Calculated properties

According to PBE+U, SrMn3Ir4O12 (space group Im-3) has a formation energy of -1.61 eV per atom.
According to r2SCAN, NbTiV2Si4 (space group Pmmm) has a density of states within about 0.2 eV of the Fermi level of 0.622 states/eV per atom.
At the PET-OMat-S (machine-learned potential) level, Zn2LaTaN4 (space group I-4m2) (6 GPa) shows a volume of 12.9 Å³ per atom.
According to PET-OMat-S (machine-learned potential), Fe2CoPd5 (space group P4/mmm) has a lowest optical phonon at the zone centre (negative if imaginary) of 72.73 cm⁻¹.
According to WC, wurtzite GaSb (remark: without LO-TO splitting) has a highest zone-center phonon frequency of 227 cm⁻¹. Experimentally, GaSb (zinc blende, F-43m) has a highest zone-centre phonon of 225.6 cm⁻¹ (Raman scattering).
At the HSE06 level, a two-dimensional (2D) nanosheet of ZnCl2 shows an electron affinity of 3.04 eV.
According to PBE, B2 TiRu (space group Pm-3m) ((001) plane strained biaxially by -1.6%) has a lowest optical phonon at the zone centre (negative if imaginary) of 227.3 cm⁻¹.
At the PBE level, RuCoNiSi6 (space group P3m1) ((0001) plane strained biaxially by +1%) shows a density of states within about 0.2 eV of the Fermi level of 0.367 states/eV per atom.
According to PBE+D3(BJ), inverse spinel Cd2SnO4 (space group Imma) (remark: doubtful: it includes the strain energy of another functional's geometry) has a formation energy of -1.25 eV per atom.
According to PET-MAD-S 1.6 (machine-learned potential), InGaAl2Sb4 (space group P-4m2) has a volume of 30.7 Å³ per atom.
At the MACE-MPA-0 (machine-learned potential) level, HfTi3V2N6 (space group Pmm2) shows a lowest optical phonon at the zone centre (negative if imaginary) of -39.98 cm⁻¹.
At the PBEsol level, a sheet of SnO2 (remark: doubtful) shows an electron affinity of 5.66 eV.
According to PBE, HfMoNbN3 (space group Imm2) (remark: doubtful: the average over energy may be far from the value at the Fermi level itself, and can even change the other way) has a density of states within about 0.2 eV of the Fermi level of 0.326 states/eV per atom.
According to PBE0@PBE, LiNbWO6 (space group R3) has a theoretical band gap of 5.26 eV.
At the PBE level, CaCdO2 (space group P4/mmm) shows a lowest optical phonon at the zone centre (negative if imaginary) of -248.6 cm⁻¹.
At the PBE level, CdMn2Te3 (space group P3m1) shows a formation energy of -0.17 eV per atom.